Within r2SCAN, wurtzite-derived Zn2PN3 is found to have a V/N of 10.4 Å3/atom.
the ruthenium manganese antimonide Ru2MnSb (P4/mmm) was studied in r2SCAN, where its V/N equals 15.1 Å3/atom.
the strontium iron nitride SrFe2N3 (Cc) was studied in r2SCAN, where its V/N equals 12.8 Å3/atom.
Within r2SCAN, rorisite (CaClF) (P4/nmm) is found to have a V/N of 17.1 Å3/atom. As measured, it has a volume of 17.23 Å³/atom (diffraction).
Within r2SCAN, Cs2MnCrO4 (I-4) is found to have a V/N of 18.6 Å3/atom.
intermetallic Rb3AuPb4 (Pmmn) was studied in r2SCAN+rVV10, where its V/N equals 39.8 Å3/atom.
HoNbRu4Ge2 (I41/amd) was studied in PBE, where its V/N equals 15.6 Å3/atom.
intermetallic YbIr2 (Fd-3m) was studied in PBE, where its V/N equals 17.9 Å3/atom. Experiment gives it a volume of 17.42 Å³/atom (diffraction).
SrAg2(CN)4 (I4/mmm) was studied in r2SCAN, where its V/N equals 18.2 Å3/atom.
the manganese cobalt boride MnCo2B (Pna21) was studied in r2SCAN, where its V/N equals 9.9 Å3/atom.
Within r2SCAN, the rubidium silver carbide RbAgC2 (P4/mmm) is found to have a V/N of 26.8 Å3/atom.
RbFeSi2O6 (P1) was studied in r2SCAN+U, where its V/N equals 16.1 Å3/atom.
the potassium vanadium molybdenum chloride KVMoCl6 (P3) was studied in r2SCAN+U+rVV10, where its V/N equals 27.9 Å3/atom.
Within r2SCAN+rVV10, the sodium platinum arsenide Na2PtAs (Cmcm) is found to have a V/N of 20.7 Å3/atom.
the rubidium osmium oxide Rb2OsO3 (P63/m) was studied in r2SCAN, where its V/N equals 24.2 Å3/atom.
τ-Nb2Ni21B6 was studied in r2SCAN, where its V/N equals 9.8 Å3/atom.
Within PBE, rutile NiF2 (P42/mnm) is found to have a V/N of 11.5 Å3/atom. Measurements on it find a volume of 11.11 Å³/atom (diffraction).
K2Si2O5 (I213) was studied in r2SCAN, where its V/N equals 16.2 Å3/atom. Experiment gives K2Si2O5 (Cc) a volume of 15.15 Å³/atom (150 K, diffraction).
Within PBE, sodium perrhenate (Cmcm) is found to have a V/N of 18.0 Å3/atom.
Within r2SCAN, intermetallic ThPt2Sn2 (P4/nmm) is found to have a V/N of 22.3 Å3/atom.
Within r2SCAN+U, the lanthanum cerium aluminum oxide LaCeAl2O6 (R32) is found to have a V/N of 10.8 Å3/atom.
the plutonium niobium oxide PuNbO4 (C2/c) was studied in r2SCAN, where its V/N equals 13.1 Å3/atom.
Lu3IrO6 (R-3) was studied in r2SCAN, where its V/N equals 13.1 Å3/atom.
In2ZrBr6 (Fm-3m) was studied in optB86b-vdW, where its V/N equals 31.6 Å3/atom.
Ba2LaSbO6 (R-3) was studied in HSE06, where its V/N equals 16.0 Å3/atom.
the barium scandium uranium oxide Ba2ScUO6 (Fm-3m) was studied in r2SCAN+U, where its V/N equals 15.4 Å3/atom.
the lithium silver chromium chloride Li4AgCrCl8 (Cmmm) was studied in r2SCAN+U, where its V/N equals 19.8 Å3/atom.
Within r2SCAN, Cu9O8 (P2/m) is found to have a V/N of 12.3 Å3/atom.
intermetallic CoZnAl2 (P42nm) was studied in r2SCAN, where its V/N equals 15.1 Å3/atom.
the rubidium sodium hafnium fluoride RbNaHfF6 (P4/nmm) was studied in r2SCAN, where its V/N equals 17.7 Å3/atom.
scandium thiophosphate (P-1) was studied in r2SCAN+rVV10, where its V/N equals 22.0 Å3/atom.
the cobalt platinum oxide CoPtO3 (R3c) was studied in r2SCAN+U, where its V/N equals 10.6 Å3/atom.